{"compound": "Hf1 Si1 Zn1 (101)", "space_group": "Pnma", "method": "r²SCAN", "surface energy [J/m2]": 1.51}
{"compound": "calcium ferrite-type CaAl₂O₄", "space_group": "Pnma", "method": "r²SCAN", "binding energy of a hydrogen-like donor [meV]": 184.04, "orbital radius of a hydrogen-like donor [Å]": 3.6, "static permittivity that screens a point charge": 11.2}
{"compound": "Hf1 O2", "space_group": "R3̄", "method": "r²SCAN", "volume [Å³/atom]": 12.4, "measured": "Hf1 O2 (P21/c): volume = 11.53 Å³/atom (diffraction)"}
{"compound": "K2NiF4-type Sr₂FeO₄ (001)", "method": "r²SCAN", "surface energy [J/m2]": 0.65}
{"compound": "Be2 S3 Zn1", "space_group": "Cc", "method": "r²SCAN", "density [g/cm³]": 3.11, "energy above competing phases [meV/atom]": 17, "cohesive energy [eV/atom]": 4.11}
{"compound": "Cu6 Ga6 Se7 Te5", "space_group": "P1", "method": "r²SCAN+rVV10", "formation energy [eV/atom]": -0.44}
{"compound": "Ba2 Ca2 Cl4 F1 H7 Sr2", "space_group": "Pmm2", "method": "HSE06", "computed band gap [eV]": 3.02}
{"compound": "Cd2 Rh3 Sc2 (001)", "space_group": "I4/mmm", "method": "r²SCAN", "remark": "on (001), O next to Cd, H to Rh", "barrier to splitting gaseous H2O in r2SCAN [eV]": 0.79, "barrier to splitting adsorbed H2O in r2SCAN [eV]": 1.04, "transition-state energy for splitting H2O in r2SCAN [eV]": 0.79, "energy of H2O's fragments side by side in r2SCAN [eV]": 0.06}